Calculated properties

SevenNet-l3i5+D3(BJ) (machine-learned potential) predicts that Zr2Sn3S2Se8 (P3m1) has a ΔH$_{f}$ of -0.79 eV/atom. vdW-DF-cx gives Ag7Cu (P4/mmm) (remark: doubtful: it includes the strain energy of another functional's geometry) a ΔH$_{f}$ of 0.03 eV/atom. DFT-PBEsol gives Ru3Co4Ag (Cm) a ΔH$_{f}$ of 0.28 eV/atom. DFT-r2SCAN predicts that Hf$_{2}$Ni$_{4}$ZnGa (P312, trigonal) has a ΔH$_{f}$ of -0.53 eV/atom. DFT-r2SCAN predicts that Ti2Mo2Ru (I4/mmm) has a ΔH$_{f}$ of -0.46 eV/atom. DFT-PBEsol gives HfTa$_{2}$VO$_{8}$ (C222, orthorhombic) a ΔH$_{f}$ of -2.89 eV/atom. PET-OMAD-S (machine-learned potential) gives Rb$_{2}$AgP (Cmcm, orthorhombic) a ΔH$_{f}$ of -0.30 eV/atom. MS1 predicts that W$_{2}$TiSe$_{6}$ (P$\bar{6}$m2, hexagonal) (remark: doubtful: it includes the strain energy of another functional's geometry) has a ΔH$_{f}$ of -0.66 eV/atom. SevenNet-l3i5 (machine-learned potential) predicts that TiFePd$_{2}$ (I4/mmm, tetragonal) has a ΔH$_{f}$ of -0.44 eV/atom. PET-MAD-S 1.6 (machine-learned potential) predicts that Zn3Cd3Se5Te (C2/m) has a ΔH$_{f}$ of -0.53 eV/atom. DFT-PBEsol gives HgAs$_{2}$ (Pna2$_{1}$, orthorhombic) a ΔH$_{f}$ of 0.08 eV/atom. MS2 gives ordered Hf$_{0.5}$Ti$_{0.5}$O$_{2}$ (P$\bar{4}$m2, tetragonal) (remark: doubtful: it includes the strain energy of another functional's geometry) a ΔH$_{f}$ of -3.20 eV/atom. As measured, HfTiO4 (orthorhombic alpha-PbO2 type, disordered, Pbcn) has a formation enthalpy of -2034 kJ/mol (powder, 298 K, oxide-melt solution calorimetry with tabulated oxide enthalpies). DFT-PBEsol predicts that Al$_{2}$B$_{4}$SbAs$_{5}$ (Cm, monoclinic) has a ΔH$_{f}$ of 0.11 eV/atom. DFT-HSE06 predicts that Hf5Mo4 (P-3m1) has a ΔH$_{f}$ of 0.02 eV/atom. DFT-r2SCAN predicts that Ba2MgHgAs4 (I-4m2) has a ΔH$_{f}$ of -0.82 eV/atom. MACE-MPA-0 (machine-learned potential) predicts that Pb$_{4}$BeS$_{4}$Te (I4/m, tetragonal) has a ΔH$_{f}$ of -0.37 eV/atom.